formula & space group & system & method & volume [Å³ per atom] & experimental value \\
\hline
Al2CuIr2MnZr2 & Fmm2, no. 42 & (100) plane strained biaxially by +2.25% & DFT-r2SCAN & 15.6 & - \\
C2F4 & P21/c & at 6 GPa & BLYP+D3(BJ) & 10.0 & - \\
GeNiZr & Pnma, no. 62 & under uniaxial strain of +1% in the [100] direction & PET-OMAD-S (machine-learned potential) & 15.3 & - \\
AlLu3O6 & Cmc21, no. 36 & (100) plane strained biaxially by +1.2% & PET-OMAD-S (machine-learned potential) & 12.6 & - \\
potassium cyanide & R3m, no. 160 & under 20 GPa pressure & TM & 12.9 & - \\
Hf4N3 & R-3m, no. 166 & - & DFT-PBEsol & 13.0 & - \\
Mg2AuAlTe4 & I-42m & - & SevenNet-0 (machine-learned potential) & 32.6 & - \\
InAl2B2As5 & P1 & P1 order with 50% unlike pairs & DFT-r2SCAN & 19.9 & - \\
ClCs2F5MnNa & I4mm, no. 107 & - & DFT-r2SCAN & 19.4 & - \\
C38H22 & P21/c, no. 14 & under 2 GPa pressure & rVV10 & 9.2 & C38H22 (P21/c) at ambient pressure: volume 10.64 Å³/atom (173 K, diffraction) \\
potassium hexafluorostannate & P-31m, no. 162 & - & DFT-PBEsol & 17.8 & - \\
Mo3RuV4 & P4/mmm, no. 123 & - & DFT-r2SCAN & 14.1 & - \\